Formula & Case & expt. & Method & Mean atomic volume [A^3/atom] \\
\hline
CdCl2-type MgCl2 & biaxial ε_∥ = -1.2%, (0001) plane & unstrained MgCl2 (R-3m): volume 21.88 Å³/atom (diffraction) & PBE+D3(BJ) & 22 \\